Calculated properties

[optB88-vdW] CdZrO3 (cadmium zirconate) (space group Pnma), under 10 GPa pressure: theoretical Eg^dir = 2.911 eV
[HSE12s] AgY5Se8 (space group I-4), under +2.25% shear between [001] and [100]: theoretical Eg^dir = 2.585 eV, median energy of optical transitions = 5.293 eV
[DD-RSH-CAM] SrO2 (space group I4/mmm), at 12 GPa: theoretical Eg^dir = 6.466 eV
[DFT-HSE06] AlGaSTeSe (space group P1), (100) plane strained biaxially by -0.5%: theoretical Eg^dir = 2.862 eV, median energy of optical transitions = 6.065 eV
[HSE06+D3(BJ)] C6H8N2O2 (space group P2_1/c), under biaxial strain of +2.4% in the (001) plane, other dimensions fixed: theoretical Eg^dir = 3.379 eV, orientationally averaged effective hole mass (harmonic average) = 3.216 m₀, energy difference ΔE with respect to the unstrained lattice = 0.778 meV/atom, mean in-plane stress (negative in compression) = 0.562 GPa
[DFT (LDA)] 2H-zinc(II) sulfide, wurtzite-type initial configuration: theoretical Eg^dir = 1.947 eV [measured: band gap = 3.91 eV (2H, 2 K, gap at Gamma)]
[DFT-HSE06] ramsdellite TiO2 (space group Pnma), -1.2% uniaxial strain along [001]: theoretical Eg^dir = 4.270 eV, energy difference ΔE with respect to the unstrained lattice = 0.400 meV/atom, uniaxial stress (tension positive) = -0.932 GPa [measured: unstrained TiO2 (anatase, I41/amd): smallest direct gap = 3.5 eV]
[DFT-HSE06] RbAuF6 (space group R-3): theoretical Eg^dir = 4.563 eV
[HSE06@PBE] K3SbBr6 (space group Fm-3m): theoretical Eg^dir = 3.617 eV
[MN15] orthorhombic MgSiN2 (space group Pna21), at 2 GPa: theoretical Eg^dir = 7.834 eV, median energy of optical transitions = 12.71 eV [measured: MgSiN2 (Pna21): smallest direct gap = 6.35 eV (film, optical transmittance)]
[DFT-HSE06] PbCs2F2Br4 (space group C2/m), in the unit cell of Cs2SnF2Br4: theoretical Eg^dir = 2.394 eV
[DFT-HSE06] KS3 (space group C2): theoretical Eg^dir = 2.739 eV, orientationally averaged effective hole mass (harmonic average) = 1.743 m₀
[GW (G₀W₀@r²SCAN)] C14H16Ag2N6O8 (space group P-1), under 4 GPa pressure: theoretical Eg^dir = 4.764 eV
[B3PW91] C18H18Cl2N2O2 (space group P-1), (010) plane strained biaxially by -3%: theoretical Eg^dir = 4.325 eV
[M06-SX] ZrAg2MgSe4 (space group I-4): theoretical Eg^dir = 3.434 eV, orientationally averaged effective hole mass (harmonic average) = 1.073 m₀
[GW (G₀W₀@r²SCAN)] C2Cl3N (space group P21/c), at 1.5 GPa: theoretical Eg^dir = 7.533 eV